Computed values

At the r2SCAN meta-GGA level, MnFe<sub>15</sub>P<sub>64</sub> [C2] shows a heat of formation of -0.32 eV per atom.
At the r2SCAN meta-GGA level, LiTa<sub>3</sub>O<sub>8</sub> [C2/c] shows a mean atomic volume of 11.5 A^3/atom. As measured, LiTa3O8 (C2/c) has a volume of 11.41 Å³/atom (diffraction).
At the r²SCAN+rVV10 level, Ti2AsTe2 [R-3m] shows a mass density of 6.14 g/cc, a formation energy ΔE<sub>cp</sub> relative to the most competing phases of -4 meV atom⁻¹, a cohesive energy per atom of 4.52 eV per atom and an electronic DOS g(E<sub>F</sub>) of 0.45 per eV per atom.
According to r2SCAN meta-GGA, the (010) surface of ZnV2O6 [Pbcn] has a surface energy per unit area of 0.52 J/m^2.
According to r²SCAN+rVV10, La<sub>3</sub>AgSiSe<sub>7</sub> [P6<sub>3</sub>] has a mean atomic volume of 25.7 A^3/atom. In experiments on it, the volume is 24.16 Å³/atom (diffraction).
At the HSE06 hybrid DFT level, CuPt7N16 [R-3] shows a calculated E<sub>g</sub> of 0.00 eV.
According to r²SCAN+rVV10, ZrCd<sub>7</sub>Sb<sub>16</sub> [C2] has a heat of formation of -0.01 eV per atom.
According to r2SCAN meta-GGA, Gd<sub>4</sub>Te<sub>7</sub> [P2] has a maximum on-site magnetic moment of 7.06 μ_B, a J<sub>s</sub> of 0.00 T and an energy advantage of parallel spin alignment over the best alternative arrangement of -3 meV per magnetic atom.
At the r2SCAN meta-GGA level, the CrB-type scandium monosilicide(111) surface shows an electron work function of 4.10 eV.
According to r²SCAN+rVV10, FeZrF6 [R-3] has a bulk elastic modulus of 22 GPa.
At the r2SCAN meta-GGA level, the CaPbAl<sub>4</sub>O<sub>8</sub>(211) surface [Imm2] shows a surface energy per unit area of 1.47 J/m^2.
According to HSE06 hybrid DFT, AgZnGaSe3 [C222] has a calculated E<sub>g</sub> of 1.29 eV.
According to r2SCAN meta-GGA, the Ca<sub>7</sub>BiZr<sub>8</sub>(BO<sub>3</sub>)<sub>16</sub>(111) surface [P-1] (remark: may be polar) has a surface energy per unit area of 0.72 J/m^2.
According to r²SCAN+rVV10, the ordered Cd<sub>0.5</sub>Zn<sub>0.5</sub>Te<sub>0.75</sub>Se<sub>0.25</sub>(101) surface [C2] has a surface energy per unit area of 0.42 J/m^2.
According to r2SCAN meta-GGA, RbYP<sub>2</sub>O<sub>7</sub> [P2<sub>1</sub>/c] has a clamped-ion permittivity ε<sub>∞</sub> computed with the r2SCAN functional of 2.45.
According to r2SCAN meta-GGA, the half-Heusler titanium cobalt antimonide(210) surface (without spin polarization) has a surface energy per unit area of 2.13 J/m^2.
At the HSE06 hybrid DFT level, Ba<sub>2</sub>CdS<sub>3</sub> [Pnma] shows a calculated E<sub>g</sub> of 3.16 eV.
According to r2SCAN meta-GGA, antiperovskite TlNd₃N (remark: 4f moments left out) has a magnetic moment per atom of 0.00 μB/atom.
At the r²SCAN+rVV10 level, Ti<sub>2</sub>Ge [I4/mcm] shows a mass density of 5.82 g/cc, a formation energy ΔE<sub>cp</sub> relative to the most competing phases of 58 meV atom⁻¹, a cohesive energy per atom of 5.26 eV per atom and an electronic DOS g(E<sub>F</sub>) of 0.43 per eV per atom.
At the r²SCANh level, Ca<sub>8</sub>In<sub>15</sub>SbO<sub>32</sub> [R-3m] shows a mean atomic volume of 14.3 A^3/atom.
At the r2SCAN meta-GGA level, the (100) surface of BiScO4 [I41md] shows a surface energy per unit area of 1.02 J/m^2.
According to r2SCAN meta-GGA, the (140) surface of ZnGeO3 [Pnma] has a surface energy per unit area of 1.12 J/m^2.
According to r2SCAN meta-GGA, the LaPd<sub>5</sub>(0001) surface [P6/mmm] has a surface energy per unit area of 1.52 J/m^2.
According to r2SCAN meta-GGA, the Ti<sub>6</sub>Co<sub>7</sub>Al<sub>16</sub>(331) surface [Fm-3m] has a surface energy per unit area of 2.09 J/m^2.